DFT results

Calculations on AuCuSn2 [No. 164] ((10-10) in-plane biaxial strain of -0.8%) with GGA-PBEsol yield a volume of 20.5 Å³/atom.
Experimentally, Zr2Ni (I4/mcm) has a volume of 18.47 Å³/atom (diffraction). With EAM (force field), we obtain for Zr2Ni [No. 140] a volume of 17.8 Å³/atom.
Calculations on Mg2SSe [No. 160] with MACE-MPA-0 (machine-learned potential) yield a volume of 25.2 Å³/atom.
When PdTe2 (P-3m1) is measured, the volume is 23.90 Å³/atom (113 K, diffraction). Calculations on PdTe2 [Pa-3] with GGA-PBE yield a volume of 25.0 Å³/atom.
Calculations on Ca2TiPbO6 [No. 225] with MACE-MPA-0 (machine-learned potential) yield a volume of 13.5 Å³/atom.
Measurements on ScAlO3 (Pnma) find a volume of 9.30 Å³/atom (diffraction). With GGA-PBEsol, we obtain for ScAlO3 [No. 161] a volume of 9.8 Å³/atom.
With DFT-LDA, we obtain for AgIn2Sn2 [I4/mmm] (+1% uniaxial strain along [110]) a volume of 23.4 Å³/atom.
Calculations on Ga4NAs3 [No. 65] (external pressure of 8 GPa) with MACE-MPA-0 (machine-learned potential) yield a volume of 15.5 Å³/atom.
Calculations on Ru2CoNiSi8 [No. 10] with PET-OMat-S (machine-learned potential) yield a volume of 14.2 Å³/atom.
With SevenNet-0 (machine-learned potential), we obtain for HfNbTiN3 [No. 44] a volume of 10.9 Å³/atom.
With GGA-PBEsol, we obtain for TaW4Nb3 [No. 65] a volume of 16.5 Å³/atom.
Calculations on LaScAl2O6 [No. 121] with CHGNet 0.3.0 (machine-learned potential) yield a volume of 10.4 Å³/atom.